DFT results

Fe3N (C2221); r²SCAN; largest atomic moment: 2.55 μB; magnetisation: 0.00 T; size of the spin polarisation at Fermi level: 0.00 %; lead of parallel spins over the best other order: -28 meV per magnetic atom [experiment: Fe3N (P6322): ordered moment = 2.2 μB (powder, for Fe, 4.2 K, time-of-flight neutron diffraction); Fe3N (ε, P6322): saturation magnetisation = 1.407 T (298 K)]
EuB2O4 (C2/c); r²SCAN (remark: the magnetic order is undecided); largest atomic moment: 6.72 μB; magnetisation: 1.02 T; lead of parallel spins over the best other order: 0.0 meV per magnetic atom
TcIn14MnO24 (P-1); r²SCAN (remark: the magnetic order is undecided); largest atomic moment: 4.19 μB; magnetisation: 0.04 T; lead of parallel spins over the best other order: -4 meV per magnetic atom
Fe16CaSr16Ba7N32 (P1); r²SCAN; largest atomic moment: 1.76 μB; magnetisation: 0.00 T
MnTi3Sb2 (P4/nmm); r²SCAN; largest atomic moment: 4.02 μB; magnetisation: 0.00 T; size of the spin polarisation at Fermi level: 0.00 %; lead of parallel spins over the best other order: -34 meV per magnetic atom
FeSi5P12O42 (P-1); r²SCAN (remark: the magnetic order is undecided); largest atomic moment: 3.18 μB; magnetisation: 0.07 T
Sr6Cu7Mn4O10S6 (Cmm2); r²SCAN; largest atomic moment: 3.05 μB; magnetisation: 0.00 T; size of the spin polarisation at Fermi level: 0.00 %; lead of parallel spins over the best other order: -15 meV per magnetic atom
NbTa12Y3O36 (P1); r²SCANh (remark: the magnetic order is undecided); largest atomic moment: 1.05 μB; magnetisation: 0.04 T
MoCrO3 (R-3); r²SCAN+U; largest atomic moment: 2.42 μB; magnetisation: 0.00 T; lead of parallel spins over the best other order: -171 meV per magnetic atom
FeGaAs2O8 (C2); r²SCAN+U (remark: the magnetic order is undecided); largest atomic moment: 3.84 μB; magnetisation: 0.32 T; lead of parallel spins over the best other order: 0.0 meV per magnetic atom
TcGa7Si8O28 (P1); r²SCAN; largest atomic moment: 2.18 μB; magnetisation: 0.10 T
Mn8Fe6Si4Bi5 (Cmmm); r²SCAN; largest atomic moment: 3.39 μB; magnetisation: 1.26 T; size of the spin polarisation at Fermi level: 40 %; lead of parallel spins over the best other order: 13 meV per magnetic atom
MgNi2O3 (P4/mmm); HSE; largest atomic moment: 1.68 μB; magnetisation: 0.00 T; lead of parallel spins over the best other order: -114 meV per magnetic atom
ZrNi5 (P63mc); r²SCAN; largest atomic moment: 0.59 μB; magnetisation: 0.32 T; size of the spin polarisation at Fermi level: 39 %; lead of parallel spins over the best other order: 16 meV per magnetic atom
Zn8CuCa7O16 (P21); r²SCANh (remark: the magnetic order is undecided); largest atomic moment: 0.68 μB; lead of parallel spins over the best other order: 5 meV per magnetic atom
Cr4La3SrO12 (Cm); r²SCAN; largest atomic moment: 2.16 μB; magnetisation: 0.00 T; size of the spin polarisation at Fermi level: 0.00 %; lead of parallel spins over the best other order: -56 meV per magnetic atom